Calculated properties

CoRuCu [I4mm]; DFT (PBE); total magnetic moment per atom 0.17 μ_B/atom
cubic perovskite gadolinium orthoaluminate; DFT (PBE); total magnetic moment per atom 1.40 μ_B/atom
orthorhombic Li<sub>2</sub>V<sub>3</sub>O<sub>7</sub> [Fmmm, #69]; PBE+U; total magnetic moment per atom 0.25 μ_B/atom
FeCo2Pt [Pmm2], +0.8% uniaxial strain along [010]; DFT-LDA; total magnetic moment per atom 1.53 μ_B/atom
MnO2 [P42nm]; rSCAN; total magnetic moment per atom 0.00 μ_B/atom
monoclinic CoAl (cobalt monoaluminide) [Cm, #8], +2% equibiaxial strain in (010); DFT (PBEsol); total magnetic moment per atom 0.18 μ_B/atom
monoclinic NaFeO<sub>2</sub> (sodium ferrite) [C2/m, #12], +0.8% equibiaxial strain in (100); r2SCAN meta-GGA; total magnetic moment per atom 0.00 μ_B/atom; vs observed: unstrained NaFeO2 (R-3m): saturation moment per atom = 1.25 μB (in a saturating field, pulsed-field magnetization to 25 T)
cubic ReNi<sub>2</sub>Si [Fm-3m, #225]; optB86b-vdW (remark: doubtful); total magnetic moment per atom 0.12 μ_B/atom
tetragonal Y<sub>2</sub>Ag<sub>2</sub>Mn<sub>3</sub>O<sub>10</sub> [I4/mmm, #139]; r2SCAN meta-GGA; total magnetic moment per atom 0.53 μ_B/atom
La2AlNiO6 [P4/mmm], -1% biaxial strain in the (001) plane; r2SCAN meta-GGA; total magnetic moment per atom 0.05 μ_B/atom
tetragonal CaMnSi [P4/nmm, #129], uniaxial strain ∥ [001]: +1.5%, transverse dimensions constant; DFT-LDA; total magnetic moment per atom 0.62 μ_B/atom
Mg4Fe2O7 [Cmce]; r2SCAN meta-GGA; total magnetic moment per atom 0.00 μ_B/atom
orthorhombic NaLiMn<sub>2</sub>S<sub>4</sub> [Pmm2, #25], (001)-plane biaxial strain: +1%, cell clamped out of plane; DFT (PBE) (remark: not the ground state); total magnetic moment per atom 1.00 μ_B/atom
Co3PbN [Pm-3m]; revPBE; total magnetic moment per atom 0.75 μ_B/atom
BaSrFeBiSe6 [F-43m]; r2SCAN meta-GGA; total magnetic moment per atom 0.42 μ_B/atom
Zn2NiO3 [P-3m1], -3% biaxial strain in the (0001) plane; DFT (PBE); total magnetic moment per atom 0.00 μ_B/atom
hexagonal BaMnS<sub>3</sub> [P6<sub>3</sub>/mmc, #194]; r2SCAN meta-GGA; total magnetic moment per atom 0.60 μ_B/atom
Mn4Au3AgO12 [Im-3]; PBE+U; total magnetic moment per atom 0.71 μ_B/atom
Hf2CoNi3Si4 [C222]; DFT (PBE); total magnetic moment per atom 0.09 μ_B/atom
tetragonal K<sub>2</sub>ReF<sub>4</sub>Cl<sub>2</sub> [P4/mmm, #123]; DFT (PBE); total magnetic moment per atom 0.39 μ_B/atom
tetragonal CoNi<sub>2</sub>GeAl<sub>2</sub> [P4mm, #99], uniaxial strain ε = +1.2% along [110]; DFT (PBE); total magnetic moment per atom 0.10 μ_B/atom
Na2Mn2AsSb [P4mm], -2.25% biaxial strain in the (001) plane; DFT (PBEsol); total magnetic moment per atom 0.00 μ_B/atom
NiTaO4 [Cmmm]; r2SCAN meta-GGA; total magnetic moment per atom 0.19 μ_B/atom
CrS2 [Fd-3m], +3% biaxial strain in the (001) plane; DFT-LDA; total magnetic moment per atom 0.68 μ_B/atom